Simulation summary

We ran HSE06 on Sc2InGaN4 in Pmmm and found that its calculated maximum gap around the Fermi energy is 1.419 eV and its calculated occupied-unoccupied gap is 1.419 eV.

When Ho2CN2O2 in P-3m1 is calculated with SOGGA, the calculated maximum gap around the Fermi energy is 0.424 eV and the calculated occupied-unoccupied gap is 0.424 eV.

We ran HSE06 on neutral antimony on the strontium site (Sb_Sr) in SrSbO2Cl in Cmcm (simulation box of 30 atoms) and found that its calculated maximum gap around the Fermi energy is 2.336 eV, its calculated occupied-unoccupied gap is 1.383 eV, its net spin magnetization integrated over the cell is 1 Bohr magnetons and its maximum local spin moment is 0.476 Bohr magnetons.

In experiments on CdS0.8Te0.2 (alloy), the optical gap is 2.0 eV (film, direct allowed transition, Tauc plot). When Cd5S4Te in I-4m2 is calculated with r2SCAN+D4, the calculated maximum gap around the Fermi energy is 0.935 eV and the calculated occupied-unoccupied gap is 0.935 eV.

We ran HSE06 on Li2ScRhO4 in P2/m and found that its calculated maximum gap around the Fermi energy is 3.133 eV and its calculated occupied-unoccupied gap is 3.133 eV.

We ran HSE06 on HgMoO4 in C2/c and found that its calculated maximum gap around the Fermi energy is 3.477 eV and its calculated occupied-unoccupied gap is 3.477 eV.

When In7Te10 in R32 is calculated with GW (G0W0 from r2SCAN), the calculated maximum gap around the Fermi energy is 1.948 eV and the calculated occupied-unoccupied gap is 1.948 eV.

When an aluminum-for-tin substitution (Al_Sn) in SnWO5 in C2 (1 in every 4 substituted) is calculated with optB86b-vdW, the calculated maximum gap around the Fermi energy is 2.124 eV and the calculated occupied-unoccupied gap is 0.064 eV.

As measured, undoped ZnO (zinc blende, F-43m) has a band gap of 3.27 eV. When a tin-for-zinc substitution (Sn_Zn) in zinc-blende ZnO (1 in every 16 substituted) is calculated with r2SCAN, the calculated maximum gap around the Fermi energy is 1.172 eV and the calculated occupied-unoccupied gap is 1.172 eV.

We ran HSE06 on Pb substituting for Tl in TlSn2Br5 in Fmmm (1 in 4) and found that its calculated maximum gap around the Fermi energy is 2.980 eV and its calculated occupied-unoccupied gap is 0.000 eV.

Experimentally, undoped MgCu2SiS4 (orthorhombic, Pmn21) has a band gap of 3.2 eV. When Ag substituting for Cu in MgCu2SiS4 in Pmn21 (25% Ag) is calculated with mBJ, the calculated maximum gap around the Fermi energy is 2.343 eV and the calculated occupied-unoccupied gap is 2.343 eV.

As measured, NiMoO4 (P2/c) has a band gap of 1.7 eV (polycrystal, 295 K, optical reflectance edge). As measured, NiMoO4 (C2/m) has an ordered moment of 1.62 μB (for Ni, 1.5 K, neutron powder diffraction). We ran r2SCAN0 on wolframite-type nickel(II) molybdate (remark: not the ground state) and found that its calculated maximum gap around the Fermi energy is 4.023 eV, its calculated occupied-unoccupied gap is 4.023 eV and its maximum local spin moment is 1.772 Bohr magnetons.

We ran HSE06 on In3Ga2AlN6 in R3 and found that its calculated maximum gap around the Fermi energy is 1.789 eV and its calculated occupied-unoccupied gap is 1.789 eV.

When Sn substituting for Bi in SrBi2O4 in R-3m (1 in 8) is calculated with HSE06+D3(BJ) (remark: doubtful), the calculated maximum gap around the Fermi energy is 1.036 eV, the net spin magnetization integrated over the cell is 0.500 Bohr magnetons and the maximum local spin moment is 0.050 Bohr magnetons.

When a sheet of AcTlI is calculated with HSE06, the calculated maximum gap around the Fermi energy is 0.753 eV and the calculated occupied-unoccupied gap is 0.753 eV.

When a neutral sodium monovacancy (V_Na) (site 3 of 4) in Na4TiO4 (sodium orthotitanate) in P-1 (simulation box of 36 atoms) is calculated with r2SCAN+rVV10, the calculated maximum gap around the Fermi energy is 3.876 eV and the calculated occupied-unoccupied gap is 0.000 eV.

When an aluminum-for-germanium substitution (Al_Ge) (site 3 of 5) in SnGe5S3Te3 in P1 (1 in every 10 substituted) is calculated with HSE06, the calculated maximum gap around the Fermi energy is 0.403 eV and the calculated occupied-unoccupied gap is 0.000 eV.

We ran HSE06 on neutral rubidium on the thallium site (Rb_Tl) (site 1 of 2) in RbScTl2I6 in R3 (simulation box of 30 atoms) and found that its calculated maximum gap around the Fermi energy is 3.293 eV and its calculated occupied-unoccupied gap is 3.293 eV.

In experiments on undoped Na2In2SiS6 (monoclinic, Cc), the band gap is 3.27 eV. We ran HSE06 on a boron-for-silicon substitution (B_Si) in Na2In2SiS6 in Cc (1 in every 4 substituted) and found that its calculated maximum gap around the Fermi energy is 1.766 eV, its calculated occupied-unoccupied gap is 1.766 eV, its net spin magnetization integrated over the cell is 1 Bohr magnetons and its maximum local spin moment is 0.269 Bohr magnetons.

We ran HISS on LaAlTa2O8 in Cm and found that its calculated maximum gap around the Fermi energy is 5.762 eV and its calculated occupied-unoccupied gap is 5.762 eV.

In experiments on undoped MgSe (zinc blende, F-43m), the band gap is 4.05 eV (300 K). When a sulfur-for-selenium substitution (S_Se) (site 2 of 2) in MgSe (magnesium selenide) in Pmmn (4.17% S doping) is calculated with SCAN, the calculated maximum gap around the Fermi energy is 3.195 eV and the calculated occupied-unoccupied gap is 3.195 eV.

When a tin-for-silicon substitution (Sn_Si) (site 2 of 2) in HfSiC2 in P63mc (1 in every 12 substituted) is calculated with HSE06, the calculated maximum gap around the Fermi energy is 1.647 eV and the calculated occupied-unoccupied gap is 1.647 eV.

When a copper-for-cadmium substitution (Cu_Cd) in CdZn3S3Se in Pma2 (1 in every 4 substituted) is calculated with PBEsol, the calculated maximum gap around the Fermi energy is 1.359 eV and the calculated occupied-unoccupied gap is 0.000 eV.

When scheelite-type SrMoO4 in I41/a is calculated with PBEsol+U, the calculated maximum gap around the Fermi energy is 3.969 eV and the calculated occupied-unoccupied gap is 3.969 eV.

We ran LDA on a neutral Mg-on-Nb antisite in Mg2NbIr in F-43m (64-atom cell) and found that its calculated maximum gap around the Fermi energy is 0.328 eV and its calculated occupied-unoccupied gap is 0.000 eV.

When Ga7CoN8 in Fmmm (close pair) is calculated with HSE06, the calculated maximum gap around the Fermi energy is 2.116 eV and the calculated occupied-unoccupied gap is 2.116 eV.

When undoped Cu2ZnGeS4 (stannite, I-42m) is measured, the band gap is 2.25 eV (300 K, direct). We ran PBE0-1/3 on a chlorine-for-sulfur substitution (Cl_S) in stannite CZGeS (3.12% Cl doping) and found that its calculated maximum gap around the Fermi energy is 2.268 eV, its calculated occupied-unoccupied gap is 2.268 eV, its net spin magnetization integrated over the cell is 1 Bohr magnetons and its maximum local spin moment is 0.244 Bohr magnetons.

We ran DD-PBE0 on Nb substituting for Si in SiN2 in Pa-3 (1 in 16) (remark: doubtful) and found that its calculated maximum gap around the Fermi energy is 2.047 eV.

We ran HSE06 on a neutral selenium monovacancy (V_Se) in NaAg3ZrSe4 in P-43m (simulation box of 36 atoms) and found that its calculated maximum gap around the Fermi energy is 2.490 eV and its calculated occupied-unoccupied gap is 2.490 eV.

When a neutral iodine monovacancy (V_I) (2-fold site) in Zr6CI12 in R-3 (simulation box of 38 atoms) is calculated with SCAN0, the calculated maximum gap around the Fermi energy is 1.507 eV, the calculated occupied-unoccupied gap is 1.507 eV, the net spin magnetization integrated over the cell is 1 Bohr magnetons and the maximum local spin moment is 0.335 Bohr magnetons.

When a neutral Si vacancy (site 2 of 2) in SnSi3C2Ge2 in C2 (32-atom cell) is calculated with TPSSh (remark: doubtful), the calculated maximum gap around the Fermi energy is 0.226 eV and the calculated occupied-unoccupied gap is 0.226 eV.

When a B-on-Zn substitution (site 1 of 2) in Zn2HgMgTe4 in I-4 (substitution level 1/8) is calculated with HSE06, the calculated maximum gap around the Fermi energy is 1.287 eV and the calculated occupied-unoccupied gap is 0.000 eV.